According to r²SCAN, TaCu2 (Fmmm) has a volume of 13.7 Å³ per atom.

According to HSE06, monoclinic NbAg₂LiSe₃S (Cm) has a volume of 30.0 Å³ per atom.

According to SCAN+rVV10, rhombohedral Au₂PtBa₃Sb₃ (R32) has a volume of 30.0 Å³ per atom.

According to PBEsol, Nb2Pd (P4/nmm) (at 2 GPa) has a volume of 16.4 Å³ per atom.

According to r²SCAN, tetragonal CdAuZr₂ (P4mm) has a volume of 20.7 Å³ per atom.

According to PET-OMAD-S (machine-learned potential), WGe5C6 (C222) (at 12 GPa) has a volume of 11.5 Å³ per atom.

At the vdW-DF3-opt1 level, tetragonal ZrNb₂Mg₂ (I4/mmm) shows a volume of 19.6 Å³ per atom.

At the HSE06 level, tetragonal CuPdSc₂ (P4/mmm) shows a volume of 17.7 Å³ per atom.

At the AM05 level, monoclinic Sn₂SrTe₃ (C2/m) shows a volume of 33.4 Å³ per atom.

At the HSE06 level, Tl2CdZnF6 (P4/mmm) (+1.2% biaxial strain in the (001) plane) shows a volume of 16.4 Å³ per atom.

At the PBEsol level, rhombohedral NaScSe₂ (R3m) shows a volume of 25.0 Å³ per atom.

According to r²SCAN, trigonal Zn₆Se₅S (P31m) has a volume of 22.2 Å³ per atom.

At the HSE06 level, FeIn (Cmmm) shows a volume of 19.5 Å³ per atom.

In the lab, unstrained Ag2O3 (Fdd2) shows a volume of 12.36 Å³/atom (diffraction). At the AM05 level, Ag2O3 (Fdd2) (+3% uniaxial strain along [001]) shows a volume of 12.7 Å³ per atom.

At the HSE03 level, rhombohedral KSbTe₂ (R3m) shows a volume of 35.9 Å³ per atom.

According to PBEsol, cubic InCuAgMg (F4̄3m) has a volume of 17.0 Å³ per atom.